We ran GGA-PBE on PW (P-6m2) and found that its K_0 is 242 GPa.
In experiments on Ni (Fm-3m), the bulk modulus is 186 GPa (isothermal). When fcc Ni is calculated with GGA-PBEsol, the K_0 is 228 GPa.
We ran MEAM (force field) on FeMnNi₂ (Pmmm) and found that its K_0 is 173 GPa.
We ran PET-MAD-S 1.6 (machine-learned potential) on AlN₄Sc₃ (Pmmm) and found that its K_0 is 209 GPa.
We ran Stillinger-Weber (force field) on Cd2Hg2Se3Te (Pm) and found that its K_0 is 50 GPa.
When In₃Y (Pm-3m) (lattice fixed to that of YTl₃) is calculated with MACE-MPA-0 (machine-learned potential), the K_0 is 30 GPa.
When Al₂AsP (P-4m2) is calculated with GGA-PBEsol, the K_0 is 79 GPa.
When AlGaPSb (P3m1) is calculated with MACE-MPA-0 (machine-learned potential), the K_0 is 61 GPa.
When Si₉Sn (I-4m2) is calculated with PET-MAD-S 1.6 (machine-learned potential), the K_0 is 81 GPa.
When Br₅LiNa₄ (I4/mmm) is calculated with GGA-PBEsol, the K_0 is 23 GPa.
We ran GGA-PBEsol on NPSr₃ (Pm-3m) and found that its K_0 is 54 GPa.
We ran r²SCAN on SiGe (Imm2) and found that its K_0 is 85 GPa.
When SnPtTe4 (P-3m1) is calculated with LDA, the K_0 is 65 GPa.
We ran RPBE on PtNiAl4 (I422) and found that its K_0 is 125 GPa.
Experimentally, O2Zr (P21/c) has a bulk modulus of 187 GPa (single crystal, average of single-crystal elastic constants from Brillouin scattering). We ran GGA-PBEsol on rutile-type O₂Zr and found that its K_0 is 211 GPa.
When GaO₄V (Cmmm) is calculated with MACE-MPA-0+D3(BJ) (machine-learned potential), the K_0 is 190 GPa.